compound & symmetry & theory & volume [Å³/atom] & experiment \\
\hline
cubic HfPdNiGa intermetallic & No. 216 & MACE-MPA-0 (machine-learned potential) & 15.4 & - \\
HfRh & Pm-3m & DFT-LDA & 16.5 & volume 16.80 Å³/atom (diffraction) \\